Simulation summary

* MgRh2Al (space group P4/mmm), neutral Al-on-Mg antisite, 32-atom cell, from the pure elements: PET-OMAD-S (machine-learned potential) formation enthalpy -1.42 eV
* Cd$_{3}$SSe$_{2}$ (space group P6$_{3}$mc), neutral Cd self-interstitial, 48-atom supercell: HSE06 (remark: doubtful) calculated largest spacing between adjacent energy levels near the Fermi level 0.756 eV
* Zn$_{2}$MnPN$_{4}$ (space group Fmm2), Al substituting for Zn, 1 in every 8 substituted: r2SCAN substitution energy E$_{sub}$ -2.86 eV
* BaYPt$_{2}$P$_{2}$ (space group P$\bar{3}$m1), (11$\bar{2}$0)-oriented surface, film thickness 8.2 Å: r2SCAN+D3(BJ)-ATM+SOC γ$_{surf}$ 1.34 J m-2
* InAsS$_{3}$, Si substituting for As in a sheet, 1 in every 4 substituted: PBEsol substitution energy E$_{sub}$ -0.37 eV
* RbNbAsO$_{5}$Cl (space group P4/nmm), (100)-oriented surface, film thickness 13.4 Å: r2SCAN+D3(BJ)-ATM electron affinity χ 4.21 eV
* Ta$_{2}$Al (space group I4/mcm): r2SCAN a 6.334 Å, lattice parameter c 5.110 Å, D$_{calc}$ 12.60 g cm⁻³, average nearest-neighbour interatomic distance 2.658 Å, separation of the closest pair of atoms 2.555 Å; vs measured: Ta2Al (P42/mnm): density = 12.774 g/cm³ (X-ray)
* FeNiTe, Mn substituting for Fe in a sheet, 1 in 8: HSE06 (remark: doubtful: the cells may differ in a second way, such as a distortion that only some of them made, so their differences needn't come from the stated change) workfunction 4.56 eV
* Cd$_{5}$HgSSe$_{5}$ (space group R3), Sb substituting for Se (site 2 of 3), 1 in every 20 substituted: r2SCAN calculated largest spacing between adjacent energy levels near the Fermi level 0.329 eV, calculated gap between the highest occupied and lowest unoccupied levels 0.329 eV
* CaAlSiN$_{3}$ (space group P2$_{1}$), (100)-oriented surface, film thickness 9.8 Å: HSE06 calculated E$_{g}$ (direct) 3.406 eV; vs measured: bulk CaAlSiN3 (alloy, Cmc21): band gap = 5.0 eV
* Hf$_{2}$Pt$_{2}$Se$_{5}$Te$_{3}$ (space group Pm), neutral Te-site vacancy (site 3 of 3), 24-atom supercell: r2SCAN+D3(BJ) DOS near E$_{F}$ (about ±0.4 eV) 0.243 states/eV per atom
* paratellurite (TeO$_{2}$), Bi substituting for Te, 1 in every 8 substituted: Hartree-Fock M$_{tot}$ per cell 1 μ_B, maximum local spin moment 0.358 μ_B